1. AlInN2 (Cm): PBE calculated band gap 1.11 eV [measured: Al0.5In0.5N (alloy, wurtzite, P63mc): optical gap = 2.56 eV (film, sputtered on sapphire, degenerate n-type 10^20-10^21 cm-3, Burstein-Moss shifted)]
2. Ba2TiSnO6 (P4/mmm), +4.5% uniaxial strain along [110]: PET-OMat-S (machine-learned potential) volume 14.3 Å³/atom
3. TaW (Cmme): PBE (remark: without LO-TO splitting) highest zone-center phonon 193 cm-1
4. B2 TiCo (Pm-3m): r²SCAN+rVV10 (remark: doubtful) spin polarisation near the Fermi level 66.74 %
5. w-BN (P63mc), +2.4% biaxial strain in the (0001) plane: non-SCC DFTB (tight binding) volume 6.7 Å³/atom [measured: unstrained BN (F-43m): volume = 5.91 Å³/atom (diffraction)]
6. VW4Si10 (I4/mmm): PET-OMAD-S (machine-learned potential) lowest optical phonon at the zone centre (negative if imaginary) 67.91 cm⁻¹
7. MgSnN2 (P3m1), at 16 GPa: PBEsol lattice constant a 3.317 Å, lattice constant c 5.311 Å, density 5.613 g/cm³, mean distance to the nearest neighbour 1.986 Å, shortest distance from Mg to its first shell of neighbours 1.989 Å, longest distance from Mg to its first shell of neighbours 2.033 Å
8. Nb2CN (P4/mmm): PBE density of states within about 0.2 eV of the Fermi level 0.431 states/eV per atom, mean Fermi velocity 8.092 10⁵ m/s, shear modulus (Hill average) 177.4 GPa, Young's modulus (Hill average) 445.8 GPa, elastic constant C11 525.9 GPa, elastic constant C12 252.6 GPa
9. ThP2C (R-3m): MACE-MPA-0 (machine-learned potential) formation energy -0.17 eV/atom
10. Fe2Rh3In (P-3m1), -0.5% biaxial strain in the (11-20) plane: PBEsol calculated band gap 0.00 eV
11. InGaAlP3 (Imm2), -1.5% biaxial strain in the (001) plane: LDA hole mass (harmonic mean over directions) 0.212 m_e
12. tetragonal sodium niobium oxide (P4/mbm), +2% biaxial strain in the (110) plane: PBE (remark: doubtful) hole mass (harmonic mean over directions) 1.723 m_e